Simulation summary

Formula	Space group	Case	Functional	Calculated direct band gap [eV]	measured
Ca3PI3	Pmm2	-	r2SCAN	2.501	-
SiGe	Fmmm	-1.5% equibiaxial strain in (001), other strain components zero	r2SCANh	0.782	-
BeZn2S3	P3m1	at 1 GPa	HSE06	4.022	-
Cu2SiTe3	Cmc21	-	TASK	1.152	-
SrZn2N2	P-3m1	-	TPSSh	1.179	band gap 1.6 eV (powder)
SrGeS2	R-3m	-	LDA (VWN)	1.563	-
MgCd5S6	R3	-	HSE06	2.540	-
Bi2OS2	P4/nmm	+4.5% shear strain between [001] and [100]	HSE12+SOC	0.705	Bi2OS2 (P4/nmm): optical gap 0.99 eV (from a Tauc plot that assumes a direct transition, at an unstated temperature, by diffuse reflectance, on a powder)
BaSb2Al2O7	R32	+2.4% [11-20] uniaxial strain, lateral dimensions fixed	HSE06	4.729	-
NaCl-type MgSe	-	-	M06-HF	8.089	MgSe (zincblende, F-43m): band gap 4.0 eV
Ca4S3Se	P4/mmm	at 1 GPa	HSE06	3.195	-
MgCO3	P321	-1% uniaxial strain along [0001]	MS0	5.971	-
antiperovskite Mg3NAs	Pm-3m	-	HSE06	2.325	-
HfZrO4	I-4m2	-	LDA	4.155	-
Ga2Al3P4As	Imm2	at 8 GPa	GW (G₀W₀@r2SCAN)	2.247	-
RbHI2	I4/mcm	-	DD-r2SCANH	6.145	-